First-principles data

| Compound | Space group | System | Theory | Remark | Result | experiment |
|---|---|---|---|---|---|---|
| hexagonal Ba1 Ni10 Zr1 | P6/mmm | -1% (0001) biaxial strain | PBE | - | D(E) averaged from about 0.4 eV below to about 0.4 eV above EF 1.155 states/eV per atom; spin polarisation near the Fermi level -33.66 %; maximum local spin moment 0.396 Bohr magnetons; elastic strain energy 2.605 meV atom⁻¹; avg. in-plane stress (+ = tension) -2.714 GPa | - |
| orthorhombic Fe1 Ni8 Pt7 | Fmmm | - | PBE | - | D(E) averaged from about 0.4 eV below to about 0.4 eV above EF 1.304 states/eV per atom; spin polarisation near the Fermi level -41.77 %; maximum local spin moment 3.078 Bohr magnetons | - |
| VSn2 | Fddd | +1.6% uniaxial strain along [010] | PBE | - | D(E) averaged from about 0.4 eV below to about 0.4 eV above EF 0.694 states/eV per atom | - |
| cubic Co | Fm-3m | FM | LDA | - | D(E) averaged from about 0.4 eV below to about 0.4 eV above EF 1.270 states/eV per atom; spin polarisation near the Fermi level -53.97 %; maximum local spin moment 1.646 Bohr magnetons | Co (cubic close-packed (fcc), nanocrystalline, Fm-3m): ordered moment 1.8 μB (film, 21.6 nm, for Co, 300 K, SQUID magnetometry) |
| trigonal Ni1 Pt1 | P3m1 | FM | PBEsol | - | D(E) averaged from about 0.4 eV below to about 0.4 eV above EF 1.483 states/eV per atom; spin polarisation near the Fermi level -51.48 %; maximum local spin moment 0.824 Bohr magnetons | Ni0.5Pt0.5 (alloy, Fm-3m): ordered moment 0.28 μB (for Ni, magnetic diffuse neutron scattering) |
| hexagonal Al1 C2 Nb3 | P63/mmc | - | rSCAN | - | D(E) averaged from about 0.4 eV below to about 0.4 eV above EF 0.270 states/eV per atom | - |
| orthorhombic N3 Nb1 Ta2 | Pmm2 | +2% axial strain in the [010] direction | PBE | - | D(E) averaged from about 0.4 eV below to about 0.4 eV above EF 0.117 states/eV per atom | - |
| NbWTi2O8 | Pm | -1.5% biaxial strain in the (001) plane | RPBE | - | D(E) averaged from about 0.4 eV below to about 0.4 eV above EF 0.403 states/eV per atom | - |
| Ru2CoNiSi8 | Cm | -3% uniaxial strain along [001], other dimensions held | revTPSS | - | D(E) averaged from about 0.4 eV below to about 0.4 eV above EF 0.276 states/eV per atom | - |
| trigonal Co6 Pd1 | P-3m1 | - | LDA | - | D(E) averaged from about 0.4 eV below to about 0.4 eV above EF 1.065 states/eV per atom; spin polarisation near the Fermi level -37.21 %; maximum local spin moment 1.666 Bohr magnetons | - |
| hexagonal Al1 C6 Ta8 Ti1 | P-6m2 | -3% axial strain in the [11-20] direction | r2SCAN | doubtful: the cells may differ in a second way, such as a distortion that only some of them made, so their differences needn't come from the stated change | D(E) averaged from about 0.4 eV below to about 0.4 eV above EF 0.370 states/eV per atom; spin polarisation near the Fermi level 9.28 %; maximum local spin moment 0.640 Bohr magnetons; elastic strain energy 13.78 meV atom⁻¹ | - |
| cubic Fe3 S4 | Fd-3m | - | PBE | - | D(E) averaged from about 0.4 eV below to about 0.4 eV above EF 0.975 states/eV per atom; spin polarisation near the Fermi level -28.84 %; maximum local spin moment 1.912 Bohr magnetons | ordered moment 3 μB (for Fe, 10 K, neutron powder diffraction) |
| hexagonal Cr5 N6 Ta1 | P-6m2 | -3% (0001) biaxial strain | r2SCAN | - | D(E) averaged from about 0.4 eV below to about 0.4 eV above EF 0.584 states/eV per atom | - |
| rhombohedral Sb | - | initial space group R-3m | PBE+D3(BJ) | doubtful | D(E) averaged from about 0.4 eV below to about 0.4 eV above EF 0.188 states/eV per atom | - |
| orthorhombic Ag1 Hg1 S1 | Cmcm | - | PBE | doubtful | D(E) averaged from about 0.4 eV below to about 0.4 eV above EF 0.151 states/eV per atom | - |
| tetragonal Hf5 N6 W1 | P4/mmm | - | PBEsol | - | D(E) averaged from about 0.4 eV below to about 0.4 eV above EF 0.370 states/eV per atom | - |